{"compound": "GaYN₂", "space_group": "R3m", "method": "PET-OMat-S (machine-learned potential)", "cell volume per atom [Å³ per atom]": 15.1}
{"compound": "CaSnO2S", "space_group": "P4mm", "method": "rMS-RPBEl", "cell volume per atom [Å³ per atom]": 17.8}
{"compound": "FeV₂", "space_group": "P3̄m1", "system": "under 2.5 GPa pressure", "method": "SevenNet-l3i5 (machine-learned potential)", "cell volume per atom [Å³ per atom]": 12.2}
{"compound": "Al₆ZnSr₂", "space_group": "C2/m", "method": "GGA-PBEsol", "cell volume per atom [Å³ per atom]": 21.1}
{"compound": "Mg₃STe₂", "space_group": "P3̄m1", "system": "ε_biax = -1% in the (101̄0) plane", "method": "PET-OMAD-S+D3(BJ) (machine-learned potential)", "cell volume per atom [Å³ per atom]": 21.5}
{"compound": "CuPtMg₄", "space_group": "I422", "method": "PET-OMat-S (machine-learned potential)", "cell volume per atom [Å³ per atom]": 18.4}
{"compound": "YAu", "space_group": "Cmcm", "measured": "YAu (Pm-3m): volume 22.54 Å³/atom (diffraction)", "method": "GGA-PBEsol", "cell volume per atom [Å³ per atom]": 23.1}
{"compound": "BiAgCd", "space_group": "P6₃mc", "method": "HSE", "cell volume per atom [Å³ per atom]": 25.7}
{"compound": "Cu3PS4", "space_group": "P-43m", "measured": "Cu3PS4 (Pmn21): volume 17.52 Å³/atom (diffraction)", "method": "PET-OMAD-S (machine-learned potential)", "cell volume per atom [Å³ per atom]": 16.8}
{"compound": "GaAu₃Ba₂", "space_group": "Pmm2", "method": "DFT-LDA", "cell volume per atom [Å³ per atom]": 26.4}
{"compound": "CuAu₂Mg₃", "space_group": "Cmmm", "method": "mBEEF", "cell volume per atom [Å³ per atom]": 16.4}
{"compound": "TaCu₃Se₂Te₂", "space_group": "Cmm2", "method": "GGA-PBEsol", "cell volume per atom [Å³ per atom]": 23.6}